OsAsSb (No. 31) was studied in PBEsol (remark: doubtful), where its orientationally averaged electronic relative permittivity ε$_r$,∞ equals 21.24, its Tr(κ$_L$)/3 at 300 K equals 23.50 W/mK, its orientation-averaged phonon thermal conductivity at 300 K for isotopically pure material equals 23.91 W/mK and its orientationally averaged refractive index in the long-wavelength limit equals 4.609.
Within PBEsol, Rb2PdAsP (P21/m) (remark: doubtful) is found to have an orientationally averaged electronic relative permittivity ε$_r$,∞ of 7.623 and an orientationally averaged refractive index in the long-wavelength limit of 2.761.
Within r²SCAN+D3(BJ), BeZn$_3$SeTe$_2$S (No. 25) is found to have an orientationally averaged electronic relative permittivity ε$_r$,∞ of 6.729 and an orientationally averaged refractive index in the long-wavelength limit of 2.594.
Within PBEsol, Mg4MoTeO10 (Amm2) is found to have an orientationally averaged electronic relative permittivity ε$_r$,∞ of 4.032 and an orientationally averaged refractive index in the long-wavelength limit of 2.008.
In$_2$S$_3$ (No. 12) (+2% biaxial strain in the (001) plane) was studied in PBEsol (remark: doubtful), where its orientationally averaged electronic relative permittivity ε$_r$,∞ equals 8.379 and its orientationally averaged refractive index in the long-wavelength limit equals 2.895. In experiments on In2S3 (β, I41/amd), the electronic permittivity is 6.5 (300 K, n-type). In experiments on In2S3 (γ, P-3m1), the refractive index is 2.84 (300 K, Sb-doped).
Within EV93, ScAlPAs (No. 156) is found to have an orientationally averaged electronic relative permittivity ε$_r$,∞ of 8.381 and an orientationally averaged refractive index in the long-wavelength limit of 2.895.
LuZn$_3$InO$_6$ (No. 160) was studied in r²SCAN+D3(BJ)-ATM, where its orientationally averaged electronic relative permittivity ε$_r$,∞ equals 4.272 and its orientationally averaged refractive index in the long-wavelength limit equals 2.067.
MgPb2Sn2Te5 (Imm2) was studied in PBEsol (remark: doubtful), where its orientationally averaged electronic relative permittivity ε$_r$,∞ equals 31.47 and its orientationally averaged refractive index in the long-wavelength limit equals 5.610.
Within LDA, Sr$_2$CN$_2$F$_2$ (No. 164) is found to have an orientationally averaged electronic relative permittivity ε$_r$,∞ of 2.701, an orientationally averaged refractive index in the long-wavelength limit of 1.644 and a birefringence n$_∥$ − n$_⊥$ relative to the optic axis of 0.195.
Within r²SCAN, CaCd$_2$Sb$_2$ (No. 164) (remark: doubtful) is found to have an orientationally averaged electronic relative permittivity ε$_r$,∞ of 13.45, a Tr(κ$_L$)/3 at 300 K of 2.039 W/mK, a lattice thermal conductivity perpendicular to the c axis at 300 K of 2.192 W/mK, a c-axis κ$_{lat}$ at 300 K of 1.733 W/mK, an orientation-averaged phonon thermal conductivity at 300 K for isotopically pure material of 2.048 W/mK and an orientationally averaged refractive index in the long-wavelength limit of 3.668. As measured, it has a thermal conductivity of 1.06 W/(m K) (295 K, less the electrons' part, measured total less a negligible Wiedemann-Franz part).
Mg$_2$CdSe$_3$ (No. 9) was studied in PBEsol, where its orientationally averaged electronic relative permittivity ε$_r$,∞ equals 5.488 and its orientationally averaged refractive index in the long-wavelength limit equals 2.343.
Within r²SCAN+D3(BJ)-ATM, RaSrSeTe (No. 160) is found to have an orientationally averaged electronic relative permittivity ε$_r$,∞ of 5.019, an orientationally averaged refractive index in the long-wavelength limit of 2.240 and a birefringence n$_∥$ − n$_⊥$ relative to the optic axis of 0.010.
Ga$_2$AlBP$_4$ (No. 38) was studied in r²SCAN (remark: doubtful), where its orientationally averaged electronic relative permittivity ε$_r$,∞ equals 9.278 and its orientationally averaged refractive index in the long-wavelength limit equals 3.046.
Within PBEsol, Sr2WMoO8 (I-4) is found to have an orientationally averaged electronic relative permittivity ε$_r$,∞ of 3.686, an orientationally averaged refractive index in the long-wavelength limit of 1.920 and a birefringence n$_∥$ − n$_⊥$ relative to the optic axis of 0.012.
Within r²SCAN, Cs$_2$NaTaSe$_4$ (No. 121) is found to have an orientationally averaged electronic relative permittivity ε$_r$,∞ of 3.923, an orientationally averaged refractive index in the long-wavelength limit of 1.981 and a birefringence n$_∥$ − n$_⊥$ relative to the optic axis of -0.013.
Li$_3$ClIBr (No. 9) was studied in r²SCAN, where its orientationally averaged electronic relative permittivity ε$_r$,∞ equals 2.756 and its orientationally averaged refractive index in the long-wavelength limit equals 1.660.
KNa$_2$TlBr$_2$Cl$_2$ (No. 10) was studied in PBEsol, where its orientationally averaged electronic relative permittivity ε$_r$,∞ equals 3.169 and its orientationally averaged refractive index in the long-wavelength limit equals 1.780.
double perovskite Sr$_2$AlNbO$_6$ (+4.5% uniaxial strain along [111]) was studied in PBEsol, where its orientationally averaged electronic relative permittivity ε$_r$,∞ equals 4.658, its orientationally averaged refractive index in the long-wavelength limit equals 2.158 and its birefringence n$_∥$ − n$_⊥$ relative to the optic axis equals 0.031.
Within PBEsol, AgAuAl2O4 (P-3m1) (2 + 2 superlattice) is found to have an orientationally averaged electronic relative permittivity ε$_r$,∞ of 7.343, a Tr(κ$_L$)/3 at 300 K of 36.09 W/mK, a lattice thermal conductivity perpendicular to the c axis at 300 K of 42.33 W/mK, a c-axis κ$_{lat}$ at 300 K of 23.59 W/mK, an orientation-averaged phonon thermal conductivity at 300 K for isotopically pure material of 36.29 W/mK and an orientationally averaged refractive index in the long-wavelength limit of 2.710.
Mg$_2$CdTe$_3$ (No. 36) was studied in r²SCAN+D3(BJ)-ATM, where its orientationally averaged electronic relative permittivity ε$_r$,∞ equals 5.601 and its orientationally averaged refractive index in the long-wavelength limit equals 2.366.
Within PBEsol, Rb$_3$GaF$_6$ (No. 2) is found to have an orientationally averaged electronic relative permittivity ε$_r$,∞ of 2.147 and an orientationally averaged refractive index in the long-wavelength limit of 1.465.
Within PBEsol, Cd$_2$MgS$_2$Te (No. 119) (remark: doubtful) is found to have an orientationally averaged electronic relative permittivity ε$_r$,∞ of 6.550 and an orientationally averaged refractive index in the long-wavelength limit of 2.559.
Ba4As2HBr (R-3m) (-1.5% biaxial strain in the (0001) plane) was studied in SOGGA (remark: doubtful), where its orientationally averaged electronic relative permittivity ε$_r$,∞ equals 6.855 and its orientationally averaged refractive index in the long-wavelength limit equals 2.618.
Within r²SCAN+D3(BJ), K2AsBr5 (C2, No. 5) is found to have an orientationally averaged electronic relative permittivity ε$_r$,∞ of 2.893 and an orientationally averaged refractive index in the long-wavelength limit of 1.701.